{"compound": "Al8BiP7", "space_group": "#216", "method": "r²SCAN", "electronic permittivity by r2SCAN": 8.03}
{"compound": "Bi3InSe6", "space_group": "#160", "method": "r²SCAN+rVV10", "free path beyond which half of the heat is carried at 300 K by the Boltzmann equation in r2SCAN [nm]": 15.5, "mean lattice thermal conductivity with one isotope of each element at 300 K by the Boltzmann equation in r2SCAN [W/(m K)]": 1.01, "share of the heat-carrying phonons' scattering that is by four-phonon collisions at 300 K by the Boltzmann equation in r2SCAN [%]": 10.5, "lattice thermal conductivity in its best direction at 300 K by the Boltzmann equation in r2SCAN [W/(m K)]": 1.29}
{"compound": "UNbC2 (10-14)", "space_group": "#166", "method": "r²SCAN", "work function [eV]": 2.85}
{"compound": "NaPt3Be2", "space_group": "#123", "method": "r²SCAN", "shear modulus [GPa]": 59, "Young's modulus [GPa]": 156}
{"compound": "LiRu6P4", "space_group": "#187", "method": "r²SCAN", "spin polarisation of the current, negative for the minority spin [%]": 0.00, "lowest plasma frequency of any direction [eV]": 2.19, "highest plasma frequency of any direction [eV]": 3.96, "resistivity times mean free path [10⁻¹⁶ Ω m²]": 20.6, "resistivity times mean free path, along the best axis [10⁻¹⁶ Ω m²]": 11.0, "resistivity times mean free path, along the worst axis [10⁻¹⁶ Ω m²]": 36.8}
{"compound": "Mg3ZnS4", "space_group": "#31", "method": "r²SCAN", "electronic permittivity by r2SCAN": 4.10}
{"compound": "WMo2MnB4", "space_group": "#44", "method": "r²SCAN", "volume [Å³ per atom]": 9.9}
{"compound": "ScTi2N2", "space_group": "C2/m", "system": "(10-1) surface", "method": "r²SCAN", "work function [eV]": 3.29}
{"compound": "BaC4O4", "space_group": "I4/mcm", "method": "HSEsol", "volume [Å³ per atom]": 13.6, "experimental value": "volume 13.94 Å³/atom (diffraction)"}
{"compound": "Zn4TeSe3", "space_group": "#215", "method": "r²SCAN", "electron-phonon coupling λ with 0.05 holes per atom in r2SCAN": 0.17, "logarithmic mean energy of the phonons that couple with 0.05 holes per atom in r2SCAN [meV]": 11.2, "superconducting temperature by anisotropic theory with 0.05 holes per atom in r2SCAN [K]": 0.0, "superconducting temperature with 0.05 holes per atom in r2SCAN [K]": 0.0}
{"compound": "HgCd4S5", "space_group": "#160", "method": "Boltzmann equation in r²SCAN", "share of the lattice thermal conductivity that is tunnelling between modes at 300 K by the Boltzmann equation in r2SCAN [%]": 4.72, "ratio of the best direction's lattice thermal conductivity to the worst's at 300 K by the Boltzmann equation in r2SCAN": 2.32, "lattice thermal conductivity in its worst direction at 300 K by the Boltzmann equation in r2SCAN [W/(m K)]": 1.40, "mean width of the phonons, as a share of their frequency, at 300 K by the Boltzmann equation in r2SCAN [%]": 2.44, "mean lattice thermal conductivity in r2SCAN at 300 K [W/(m K)]": 2.62}
{"compound": "Ca3Al2O6", "space_group": "#139", "method": "r²SCANh", "static dielectric constant": 14.9, "experimental value": "Ca3Al2O6 (Pa-3): static permittivity 14.5 (ceramic, microwave frequency, sintered at 1425 C)"}
{"compound": "ZnTiF6", "space_group": "#148", "method": "HSE", "computed least direct gap [eV]": 6.58}
{"compound": "Fe3Zn (010)", "space_group": "#65", "method": "r²SCAN", "work function [eV]": 4.88}
{"compound": "BiSbTe3", "space_group": "#160", "method": "Meep, on r²SCAN+rVV10 with the gap of HSE06", "wire-grid extinction ratio at 193 nm [dB]": 8.9, "wire-grid transmittance at 193 nm [%]": 23}
{"compound": "CaCu3S3 (0001)", "space_group": "#148", "method": "r²SCAN", "surface energy [J/m²]": 0.35}